- Cd4HgS5 (R3m), (11-20) surface, 4.2 Å film: DFT (LDA) (remark: doubtful: it includes the strain energy of another functional's geometry) specific surface energy 0.41 J m⁻²
- rhombohedral InGaSc2O6 (R3, no. 146): MACE-MPA-0 (machine-learned potential) isotropic shear modulus μ (Hill approximation) 70.91 GPa, Young's modulus E in the Hill approximation 185.6 GPa, C11 281.5 GPa, C12 132.1 GPa, C13 101.1 GPa, C33 237.8 GPa
- KF (Fm-3m), (001) surface, 5.4 Å film: DFT-PBE calculated E_gap 5.01 eV; vs experiment: bulk KF (Fm-3m): band gap = 10.9 eV
- face-centered cubic Pt: DFT-PBE atomic volume 15.6 Å3/atom; vs experiment: volume = 15.08 Å³/atom (diffraction)
- orthorhombic AlBN2 (Amm2, no. 38): rVV10 mean nearest-neighbour (NN) distance of aluminum for a coordination number of 3 1.789 angstrom
- tetragonal Mn2NiZn (P4/mmm, no. 123): DFT-PBEsol C11 174.7 GPa, C12 138.6 GPa, C13 125.6 GPa, C33 134.9 GPa, C44 115.0 GPa, VRH Poisson's ratio 0.327
- trigonal Si2CGe (P3m1, no. 156), (11-20) facet, 5.2 Å thick: DFT-PBE specific surface energy 0.55 J m⁻²
- orthorhombic TiWSi4 (F222, no. 22), (110) facet, 8.1 Å thick: optB88-vdW vacuum work function 4.49 eV
- hexagonal Mg2Hf3O8 (P63mc, no. 186): SevenNet-0 (machine-learned potential) C44 34.01 GPa, VRH Poisson's ratio 0.303
- trigonal MoGeC2 (P3m1, no. 156), (11-20) facet, 4.8 Å thick: DFT-PBE (remark: doubtful: it includes the strain energy of another functional's geometry) specific surface energy 1.61 J m⁻²
- NiCu, (11-20) film, about 7 Å thick ({110} on the underlying cubic axes): DFT-r2SCAN calculated E_gap 0.00 eV
- tetragonal Bi2OS2 (P4/nmm, no. 129): HSE06@PBE calculated E_gap 1.24 eV; vs experiment: band gap = 0.99 eV (tetragonal layered, CeOBiS2 type, powder, diffuse reflectance)
- monoclinic ordered Sc0.5Al0.5N (Cm, no. 8), (010) facet, 15.4 Å thick: rev-vdW-DF2 (remark: doubtful: it includes the strain energy of another functional's geometry) specific surface energy 1.84 J m⁻²
- Sb, (0001) film, about 15 Å thick, with Sn for the outermost Sb: DFT (LDA) (remark: doubtful) vacuum work function 4.80 eV
- rock-salt MgS (Fm-3m): GW (G0W0 from PBE) calculated E_gap 4.16 eV
- orthorhombic Zr2CSi (Pmc21, no. 26), C_{Si}× defect, relative to the pure elements, supercell of 32 atoms: SevenNet-l3i5 (machine-learned potential) defect formation enthalpy ΔHf 0.51 eV